Computed values

- Ta<sub>8</sub>Sn (space group #139): PBEsol volume 18.1 Å³ per atom
- NpB<sub>2</sub> (space group #191): rMS-RPBEl volume 10.5 Å³ per atom [experiment: volume = 11.49 Å³/atom (diffraction)]
- C<sub>7</sub>H<sub>5</sub>NO<sub>5</sub> (space group #2), +0.75% biaxial strain in the (001) plane: HSE06+D3 volume 9.9 Å³ per atom [experiment: unstrained C7H5NO5 (P-1): volume = 9.91 Å³/atom (120 K, diffraction)]
- BaCaTi2O6 (space group Pmm2): rigid-ion Morse (force field) (remark: doubtful) volume 12.1 Å³ per atom
- CrPdAu<sub>6</sub> (space group #12): PBEsol volume 16.3 Å³ per atom
- Sc3FeIn (space group Pm-3m): r²SCAN volume 22.1 Å³ per atom
- FeSeO (space group #14), +1.2% biaxial strain in the (100) plane: HSE06 volume 12.3 Å³ per atom
- Au<sub>4</sub>CuBi<sub>4</sub> (space group #121), at 6 GPa: r2SCAN+D3(BJ)+SOC volume 22.3 Å³ per atom
- C<sub>4</sub>H<sub>4</sub>N<sub>6</sub>O<sub>5</sub> (space group #14): r2SCAN+D3(BJ) volume 9.5 Å³ per atom [experiment: volume = 9.84 Å³/atom (294 K, diffraction)]
- AlSc<sub>7</sub>N<sub>8</sub> (space group #166): r²SCAN volume 11.1 Å³ per atom
- GeSiC<sub>3</sub> (space group #44), at 7.5 GPa: r²SCAN volume 9.6 Å³ per atom
- RuFeP<sub>4</sub> (space group #10), +1% biaxial strain in the (001) plane: r²SCAN volume 13.8 Å³ per atom